DFT (PBEsol) run on AlIn2PSb2 (P1) finished: volume = 29.3 Å³ per atom
rVV10 run on Bi2S3 (C2/m) (remark: doubtful: it relaxed to a cell whose proportions differ from the given one's by over 8%) finished: calculated band gap = 0.51 eV [measured: Bi2S3 (orthorhombic, Pnma): band gap = 1.25 eV]
vdW-DF2 run on intermetallic Sc6NiRu2Ir3 (C2/m), uniaxial [010] strain of +3% finished: calculated band gap = 0.00 eV
DFT (PBEsol) run on titanium iridium germanide (TiIrGe) (F-43m) finished: energy of formation = -0.64 eV per atom
r2SCAN meta-GGA run on barium aluminum niobium oxide (Ba2AlNbO6) (Fm-3m), uniaxial [111] strain of +2.4% finished: lattice constant a = 8.017 Å, density = 6.326 g/cm³, mean distance to the nearest neighbour = 2.155 Å, shortest distance from Al to its first shell of neighbours = 1.988 Å, longest distance from Al to its first shell of neighbours = 1.988 Å, mean transverse strain = -0.433 %
r2SCAN meta-GGA run on lithium barium tin oxide (Li2BaSnO4) (I-42m) finished: lowest optical phonon at the zone centre (negative if imaginary) = 131.0 cm⁻¹
WC run on intermetallic Ag3In (I4/mmm) finished: calculated band gap = 0.00 eV
HSE06 hybrid DFT run on CdB2ZrS3O3 (P1) finished: calculated smallest direct gap = 3.622 eV, hole mass (harmonic mean over directions) = 1.731 m_e, shear modulus (Hill average) = 20.80 GPa, Young's modulus (Hill average) = 52.14 GPa, Poisson's ratio (Hill average) = 0.253, longitudinal speed of sound in a polycrystal = 4.258 km/s
rVV10 run on W2Mo2S7Se (P3m1), -0.75% biaxial strain in the (0001) plane finished: lowest optical phonon at the zone centre (negative if imaginary) = 16.86 cm⁻¹
PET-MAD-S 1.6 (machine-learned potential) run on BeHg2SSe2 (P3m1) finished: shear modulus (Hill average) = 13.24 GPa, Young's modulus (Hill average) = 36.72 GPa, elastic constant C11 = 61.03 GPa, elastic constant C12 = 46.53 GPa, elastic constant C13 = 39.31 GPa, elastic constant C33 = 135.6 GPa
r2SCAN meta-GGA run on Al4SnSiTe2 (I-4) (remark: doubtful) finished: static permittivity = 12.8
sX-LDA run on 2H-CuScO2, +2.25% [0001]/[11-20] shear strain finished: calculated smallest direct gap = 4.271 eV [measured: unstrained CuScO2 (3-layer polytype, R-3m): optical gap = 3.88 eV (powder, UV-vis absorption spectra)]
r2SCAN meta-GGA run on lanthanum indium aluminum nitride (LaInAl2N4) (I-4) finished: shear modulus (Hill average) = 48.15 GPa, Young's modulus (Hill average) = 129.4 GPa, elastic constant C11 = 244.1 GPa, elastic constant C12 = 112.4 GPa, elastic constant C13 = 135.5 GPa
HSE06 hybrid DFT run on wurtzite HgS finished: calculated smallest direct gap = 0.524 eV [measured: HgS (P3221): band gap = 2.0 eV]
HSE06 hybrid DFT run on SrIn2S4 (I422) (remark: doubtful: it includes the strain energy of another functional's geometry) finished: energy of formation = -1.14 eV per atom
r2SCAN meta-GGA run on intermetallic V4Pd (Fmmm) (remark: without LO-TO splitting) finished: top optical phonon = 268 cm⁻¹
DFT (PBEsol) run on sodium bismuth selenide (NaBiSe2) (R-3m) (remark: without LO-TO splitting) finished: top optical phonon = 166 cm⁻¹
PET-OMat-S (machine-learned potential) run on ZrCdGa2 (P4/mmm) finished: elastic constant C44 = 41.87 GPa, Poisson's ratio (Hill average) = 0.286, longitudinal speed of sound in a polycrystal = 4.411 km/s, transverse speed of sound in a polycrystal = 2.413 km/s, elastic Debye temperature = 301.7 K
BEEF-vdW run on SrMgIn3 (I-4m2) finished: density of states within about 0.2 eV of the Fermi level = 0.283 states/eV per atom
LC-ωPBE run on potassium gallium cobalt oxide (K2GaCoO4) (Pm) finished: calculated band gap = 9.31 eV
HSE06 hybrid DFT run on Si6C4SnGe (Cm) finished: calculated band gap = 0.00 eV
DFT-LDA run on As2Te2Se (Immm) finished: bulk modulus = 54 GPa
HSE06 hybrid DFT run on tetragonal YC2 (I4/mmm), +2% uniaxial strain along [110], other dimensions held finished: lowest optical phonon at the zone centre (negative if imaginary) = 296.3 cm⁻¹
rev-vdW-DF2 run on magnesium rhodium boride (MgRh3B) (Amm2) (remark: doubtful: it includes the strain energy of another functional's geometry) finished: energy of formation = -0.35 eV per atom